Calculated properties

Compound	Space group	Method	Calculated energy gap [eV]	experiment
AlGaO3	Cm	RPBE	3.10	AlGaO3 (alloy, R-3c): band gap 6.45 eV (film, XPS energy-loss onset)
ordered In0.5Ga0.5Se	No. 186	HSE06@PBE	1.06	-